Computed values

## RbNaO2 [Pmmn]
MACE-MPA-0 (machine-learned potential) results
bulk modulus K: 32 GPa

## GeBi4Te7 [P-3m1], I_Te (site 2 of 4), 1 out of 21
rev-vdW-DF2 results
unit-cell parameter a: 4.419 Å
⟨d⟩ from the doped site to its 6 NNs: 3.414 Å

## Al6PSb4As [Pm]
PBEsol results
enthalpy of formation: -0.20 eV atom⁻¹

## alpha-AgF2, two-dimensional crystal, 2-layer
r²SCAN+D3(BJ) results
electronic DOS in a window of about ±0.2 eV centered on the Fermi energy: 0.604 states/eV per atom

## SbVC2 [R3m], two-dimensional crystal, 2-layer
LDA results
remark: doubtful
ionization energy: 6.10 eV

## MgCdS2 [P3m1], (11-20) surface, 12.2 Å film
r²SCAN+rVV10 results
surface energy: 0.63 J m-2

## β-InSe, two-dimensional crystal, 1 monolayer
LDA results
conduction band minimum below the vacuum level: 4.75 eV
measured: InSe (layered, R3m): electron affinity 4.45 eV (few layers)

## orthorhombic SiS2 [Ibam]
HSE06@PBE results
calculated largest spacing between adjacent energy levels near the Fermi level: 3.708 eV
calculated E_LUMO − E_HOMO: 3.708 eV

## Mo6PtAl [Pm-3], neutral Al_Pt, periodic cell with 32 atoms
LAK results
electronic DOS in a window of about ±0.4 eV centered on the Fermi energy: 0.623 states/eV per atom

## hawleyite (CdS)
PET-MAD-S 1.6 (machine-learned potential) results
bulk modulus K: 61 GPa
measured: CdS (wurtzite, P63mc): bulk modulus 62 GPa (298 K)

## LiBiCl2Br2 [Cmmm], neutral Br-on-Cl antisite, 24-atom cell, from the pure elements
PBE+D3(BJ) results
defect formation enthalpy ΔH_f: 0.32 eV

## BiSb3Se2Te3S, sheet
GLLB-SC results
calculated band gap E_g: 1.11 eV

## Mn3Sn [P63/mmc], (0001) surface, 8.5 Å film
r²SCAN+rVV10 results
remark: doubtful
workfunction: 4.37 eV

## Zn8Se2Te5S [Pm]
PET-MAD-S 1.6 (machine-learned potential) results
transverse acoustic velocity v_T in polycrystalline form: 2.175 km/s
Debye temperature derived from elastic moduli: 244.2 K

## omega-phase Ti, Sc_Ti (11-fold site), doped with 5.56% scandium
r²SCAN results
electronic DOS in a window of about ±0.4 eV centered on the Fermi energy: 1.017 states/eV per atom

## NbW [Cmmm], (010) facet, 15.9 Å thick film
PBEsol+SOC results
workfunction: 4.66 eV